[DFT (PBEsol)] Ti2SiGe, (100) film, about 7 Å thick (on the ordered crystal's own axes), with Nb for the outermost Ti: ⟨d_NN⟩ = 2.481 Å, thickness between the outermost atoms = 5.948 Å, separation between a replacement atom and the closest atom in the rest of the thin film = 2.480 Å
[PBE+D3(BJ)] SnGeO₄ [P-42₁m], (100) facet, film 9.2 angstroms in thickness: E_vac − E_CBM = 6.65 eV
[SCAN] Pd₃Mg₂O₈ [P6₃mc], neutral O vacancy (next to 3 Pd), 26-atom supercell, referenced to the pure elements (remark: doubtful: it includes the strain energy of another functional's geometry): formation energy = 1.98 eV
[DFT (PBEsol)] CuAu-I-type MnPt, Co incorporated on the Mn sublattice, 1 in every 16 substituted: substitution energy = 0.75 eV
[DFT (PBE)] PdFe [R-3m], (10-10) facet, film 6.3 angstroms in thickness: total magnetic moment per atom = 1.66 μ_B/atom
[WC] HgCd₂Mg₂Te₂Se₃ [P1] (remark: doubtful: it includes the strain energy of another functional's geometry): formation energy from the elements = -0.62 eV/atom
[DFT (PBE)] Si₂N₂O [Cmc2₁], (010) facet, film 8.3 angstroms in thickness (remark: doubtful: it includes the strain energy of another functional's geometry): surface energy = 2.00 J/m2
[BLYP] ZrAl3-type TlPd₃, neutral H interstitial, Pd-rich limit, 32-atom supercell (remark: doubtful: it includes the strain energy of another functional's geometry): formation energy = 0.15 eV
[DFT (PBE)] zinc-blende GaP [F-43m], (110) surface, 3.9 Å film: E_vac − E_CBM = 3.70 eV [lab value: electron affinity = 3.45 eV (single crystal, (110) face, cleaved surface, approximate preliminary value, photoemission)]
[DFT (LDA)] IrCdSr₃O₆ [R-3c]: largest local spin magnetic moment μ_spin = 0.300 Bohr magnetons
[DFT (r2SCAN)] Ga₄P₃N [P-43m]: formation energy from the elements = -0.39 eV/atom
[DFT (PBEsol)] NiPdSi₂ [Pmm2], (110) facet, film 4.6 angstroms in thickness: near-Fermi-level density of states (DOS, window half-width ≈ 0.2 eV) = 0.293 states/eV per atom
[DFT (r2SCAN)] B2 AlSc, (110) facet, film 11.8 angstroms in thickness: work function φ = 3.81 eV
[DFT (r2SCAN)] Mg₃SeTe₂ [Imm2], Zn incorporated on the Mg sublattice (next to 1 Se and 3 Te), 1 in every 15 substituted (remark: doubtful: it includes the strain energy of another functional's geometry): substitution energy = 1.12 eV
[vdW-DF-cx+U] monoclinic CrKF₃: largest local spin magnetic moment μ_spin = 3.858 Bohr magnetons [lab value: ordered moment = 3.34 μB (for Cr, at 10 K, by neutron diffraction, on a polycrystal)]
[DFT (PBEsol)] Pb₂SSe [R-3m], (11-20) facet, film 8.5 angstroms in thickness: E_vac − E_CBM = 3.53 eV
[DFT (PBEsol)] CuLi₃ [Pm-3m]: formation energy from the elements = 0.06 eV/atom
[RPBE] InSb-I, (110) facet, film 6.8 angstroms in thickness: ionization potential (IP) = 4.33 eV [lab value: ionisation energy = 4.77 eV (single crystal, (110) face, photoelectric threshold)]
[DFT (PBE)] TaSe₂, As incorporated on the Se sublattice in a sheet, 1 in every 24 substituted: theoretical HOMO-LUMO gap = 0.000 eV
[DFT (PBEsol)] ScInAl2N4 [P2/m], neutral In-on-Al antisite (site 1 of 2), 32-atom cell, from the pure elements: formation energy = 3.57 eV
[DFT (PBE)] CdHf [P4/nmm], (110) facet, film 4.3 angstroms in thickness (remark: doubtful: it includes the strain energy of another functional's geometry): surface energy = 1.24 J/m2
[DFT (r2SCAN)] Fe [Fm-3m] (remark: doubtful): bulk modulus B_0 = 315 GPa [lab value: Fe (Im-3m): bulk modulus = 160 GPa (approximate value)]
[DFT (LDA)] ZrSeTe [P3m1], two-dimensional crystal, 1 ML: energy of cleavage = 0.27 J/m2
[PBEsol+D3(BJ)] HgZnS2 [P3m1], (11-20) surface, 7.9 Å film: ionization potential (IP) = 5.93 eV
[DFT (PBEsol)] AlGaLa₂O₆ [I4/m]: a-axis lattice constant = 5.383 Å, unit-cell parameter c = 7.712 Å, volumetric mass density = 6.992 g/cc, ⟨d_NN⟩ = 2.020 Å, minimum atomic pair distance r_min = 1.893 Å
[hybrid DFT (HSE06)] Al₂Ga₅PAs₆ [Cm]: theoretical largest energy gap near the Fermi level = 1.499 eV, theoretical HOMO-LUMO gap = 1.499 eV
[DFT (LDA)] InAlCu₂Se₄ [I-4]: bulk modulus B_0 = 73 GPa
[DFT (PBE)] Cd2Sn3O8 [C2/m], (110) surface, 10.9 Å film: ionization potential (IP) = 6.76 eV
[DFT (r2SCAN)] B20 PtAl [P213], (001) surface, 9.8 Å film: work function φ = 4.54 eV
[revPBE+SOC] VTaC₂ [P4/mmm]: near-Fermi-level density of states (DOS, window half-width ≈ 0.2 eV) = 0.501 states/eV per atom, mean carrier speed at the Fermi energy = 5.178 10⁵ m/s
[DFT (PBE)] In₄Ni [Ccce], (110) facet, film 5.4 angstroms in thickness: work function φ = 3.88 eV
[DFT (PBE)] Pt₂SSe₃ [Pm], two-dimensional crystal, 2-layer slab (remark: doubtful): E_vac − E_CBM = 4.96 eV